At the SevenNet-l3i5+D3(BJ) (machine-learned potential) level, the copper bismuth chloride CuBiCl4 [C2/m] shows a cell volume per atom of 25 Å³/atom. According to PBE0@PBE, cubic perovskite AlO3Y [Pm-3m] has a calculated energy gap of 5.4 eV. At the GGA-PBEsol level, the gallium aluminum oxide GaAlO3 [R32] shows a calculated energy gap of 4.0 eV. In the lab, GaAlO3 (alloy, R-3c) shows a band gap of 6.45 eV (film, XPS energy-loss onset). At the CHGNet 0.3.0 (machine-learned potential) level, δ′-LiAl3 [Pm-3m] (+0.75% uniaxial strain along [111]) (remark: without LO-TO splitting) shows a highest-frequency Γ mode without LO–TO splitting of 332 1/cm. According to GFN1-xTB (tight binding), NbWMo2Se8 [Pmm2] (+1.6% biaxial strain in the (010) plane) has a cell volume per atom of 19 Å³/atom. At the GGA-PBE level, the sodium indium oxide NaInO2 [P4mm] (fixed CuInO2 cell) (remark: doubtful) shows a DOS within ~0.2 eV of E_F of 0.090 states/eV per atom. At the HSE06@PBE level, 1T-HfS2 [P-3m1] ([1-100] axis strained uniaxially by -2%) shows a calculated energy gap of 1.6 eV. In experiments on unstrained HfS2 (P-3m1), the band gap is 1.96 eV (indirect). At the SevenNet-l3i5 (machine-learned potential) level, CrMn2GaN [P42/mmc] shows a G_VRH of 71.29 GPa, an aggregate Young's modulus Y (VRH) of 193.9 GPa, a highest Γ-point phonon frequency of the simulation cell of 634.8 1/cm, an energy relative to the Pmm2 ordering of -4.656 meV atom⁻¹, a Voigt-Reuss-Hill Poisson ratio ν_VRH of 0.360 and a polycrystalline P-wave velocity of 6.641 km/s. At the GGA-PBEsol level, Br4Cd3F2 [I4/mmm] (+2.4% (001) biaxial strain) shows a strain energy per atom of 6.403 meV atom⁻¹ and an average in-plane normal stress (+ tensile, − compressive) of 1.363 GPa. According to GGA-PBE, zinc-blende GeSi [F-43m] has a calculated energy gap of 0.6 eV. In experiments on Si0.5Ge0.5 (alloy, amorphous), the optical gap is 1.43 eV (film, hydrogenated a-Si,Ge:H, about 50 at.% Ge, magnetron sputtered, Tauc plot). According to HSE, Sc2AlN3 [Immm] (+0.5% biaxial strain in the (001) plane) has a calculated energy gap of 1.6 eV. According to GGA-PBE, PbSb2O6 [R3] has a formation enthalpy of -0.9 eV atom⁻¹.